Calculated properties

An As-on-Ge substitution in SiGe (#156) (substitution level 1/18) was studied in GGA-PBEsol (remark: doubtful), where its substitution energy equals 0.4 eV.
Within PET-OMat-S (machine-learned potential), Al5GaN4AsP (#143) is found to have a V/N of 14 A^3/atom.
ZrSiC2 (#160) was studied in SevenNet-0 (machine-learned potential) (remark: doubtful: the cell is unstable against strain in DFT), where its second-order elastic constant C44 equals 35.31 GPa, its ν_VRH equals 0.356, its longitudinal sound velocity vl (polycrystalline) equals 7.486 km s⁻¹, its polycrystalline transverse sound velocity equals 3.536 km s⁻¹ and its θD^el equals 499.3 K.
A (110)-oriented surface of NbCo2Al (#123) (t_film = 5.9 Å) was studied in GGA-PBE, where its vacuum work function equals 4.3 eV.
Measurements on RbH (Fm-3m) find an optical gap of 4.91 eV (at an unstated temperature, by optical transmission). Within optB86b-vdW, rock-salt rubidium hydride (#225) is found to have a calculated lowest direct band-gap energy E_dir of 2.891 eV.
Within DFT-LDA, InSb3Se3Te3 (#8) (remark: doubtful: it includes the strain energy of another functional's geometry) is found to have a formation energy per atom of -0.2 eV atom⁻¹.
Within vdW-DF2, a neutral vacant Mo site in HfMoC (#62) (24-atom supercell, referenced to the pure elements) (remark: doubtful: it includes the strain energy of another functional's geometry) is found to have a formation energy E_f of 2.8 eV.
Within GGA-PBEsol, a neutral Ge-on-Ti antisite (8-fold site) in Ti5Ge3 (#193) (periodic cell with 32 atoms) is found to have an electronic density of states near the Fermi level (within about 0.4 eV) of 0.740 states/eV per atom.